{"formula": "MgPd2Ag", "sg": "I4/mmm, tetragonal", "xc": "DFT-r2SCAN", "average volume per atom [Å3/atom]": 15.9}
{"formula": "FeMoO4", "sg": "Cmmm", "xc": "r2SCAN+U", "calculated density [g/cm^3]": 5.50, "E_compound − E_competing phases [meV per atom]": -1, "measured": "FeMoO4 (β (MnMoO4 type, monoclinic), C2/m): density = 4.368 g/cm³ (X-ray density)"}
{"formula": "PdPtCl6", "sg": "C2/c, monoclinic", "case": "NM calculation", "xc": "r2SCAN+rVV10", "average volume per atom [Å3/atom]": 22.7}
{"formula": "Rb2Tl4O7", "sg": "P-31m, trigonal", "xc": "DFT-r2SCAN", "theoretical E_gap [eV]": 0.41}
{"formula": "NaSr2Cd2Bi4", "sg": "C2/m, monoclinic", "xc": "DFT (LDA)", "net magnetic moment μ [μB per atom]": 0.00}
{"formula": "Li2ZnGe2Si2", "sg": "I-4, tetragonal", "xc": "DFT-r2SCAN", "calculated density [g/cm^3]": 3.88, "E_compound − E_competing phases [meV per atom]": 79, "crystal binding energy relative to isolated atoms [eV atom⁻¹]": 3.24}
{"formula": "LiCo3O5", "sg": "P-1, triclinic", "xc": "r2SCAN+U", "theoretical E_gap [eV]": 1.41}
{"formula": "Ba3SiO2", "sg": "Pm, monoclinic", "xc": "DFT-r2SCAN", "net magnetic moment μ [μB per atom]": 0.00}
{"formula": "TlGaO2", "sg": "Ima2", "xc": "DFT-r2SCAN", "average volume per atom [Å3/atom]": 15.7}
{"formula": "LaOHSe", "sg": "P4/nmm", "xc": "DFT-HSE06", "theoretical lowest direct bandgap [eV]": 3.72}
{"formula": "Ac2NiCoO6", "sg": "R-3, rhombohedral", "xc": "r2SCAN+U", "average volume per atom [Å3/atom]": 12.0}
{"formula": "CaMgZnN2", "sg": "P2/m, monoclinic", "xc": "DFT-HSE06", "theoretical E_gap [eV]": 2.51, "measured": "CaMgZnN2 (alloy, P-3m1): band gap = 2.45 eV (300 K, band-to-band photoluminescence peak)"}
{"formula": "BaGaGe5", "sg": "I-4m2, tetragonal", "xc": "DFT-r2SCAN", "net magnetic moment μ [μB per atom]": 0.00}
{"formula": "V3Re", "sg": "Fm-3m, cubic", "xc": "DFT-r2SCAN", "average volume per atom [Å3/atom]": 13.4}
{"formula": "Mn3Os", "sg": "I4/mmm, tetragonal", "xc": "DFT-PBE", "max. atomic moment [μ_B]": 2.07, "net magnetization [T]": 0.00, "unsigned degree of spin polarisation at E_F [%]": 0.0}
{"formula": "Li2MnVO4", "sg": "Pc", "xc": "r2SCAN+U", "max. atomic moment [μ_B]": 3.98, "net magnetization [T]": 0.00, "magnetic energy difference ΔE = E_other − E_FM (lowest-energy other order) [meV per magnetic atom]": -19.3}
{"formula": "CuSiO2F2", "sg": "Imma", "xc": "r2SCAN+rVV10", "calculated density [g/cm^3]": 3.70, "E_compound − E_competing phases [meV per atom]": 29, "crystal binding energy relative to isolated atoms [eV atom⁻¹]": 5.16}
{"formula": "K2FeN2", "sg": "I4/mmm, tetragonal", "xc": "DFT-r2SCAN", "average volume per atom [Å3/atom]": 21.6}
{"formula": "sodium metaborate", "sg": "R-3c, rhombohedral", "xc": "DFT-r2SCAN", "calculated density [g/cm^3]": 2.54, "E_compound − E_competing phases [meV per atom]": -27, "crystal binding energy relative to isolated atoms [eV atom⁻¹]": 5.67, "measured": "density = 2.46 g/cm³ (298 K)"}
{"formula": "Rb2PoF6", "sg": "Fm-3m, cubic", "xc": "PBE0", "theoretical E_gap [eV]": 7.04}
{"formula": "Ca2WPN5", "sg": "Ima2", "xc": "G0W0 with the Wannier-Mott model (from r2SCAN)", "lowest zero-momentum exciton energy E_X (G0W0/BSE) [eV]": 1.71}
{"formula": "CsRb2P7", "sg": "P41, tetragonal", "xc": "DFT-HSE06", "average volume per atom [Å3/atom]": 33.6}
{"formula": "LiCoO2", "sg": "Pna21", "xc": "a study of an altermagnet's splitting in HSE06 (with r2SCAN+U's k-mesh correction)", "remark": "from a coarse k-mesh", "HSE06-calculated average altermagnetic (AM) splitting of opposite-spin bands [eV]": 0.026}
{"formula": "LaRhGe3", "sg": "I4mm, tetragonal", "xc": "DFT-r2SCAN", "formation energy [eV atom⁻¹]": -0.80}